DFT results

Crystal & Space group & System & Theory & Theoretical direct gap Eg,dir [eV] & observed \\
\hline
silver copper sulfide (100) surface & Pnma & 11.9 Å film & sX-LDA & 0.822 & bulk AgCuS (room-temperature orthorhombic (beta), Cmc21): band gap = 1.25 eV (powder, 300 K, diffuse reflectance) \\
AlPSiS & P3m1 & two-dimensional crystal, 3 layers & HSE06+D3 & 1.267 & - \\
Pb3CdSeTe3 & Cm & (010) surface, 6.6 Å film & HSE06 & 1.063 & - \\
strontium mercury oxide (SrHgO2) & - & (11-20) slab, about 12 Å thick, with Cd for the outermost Hg & HSEsol & 3.752 & - \\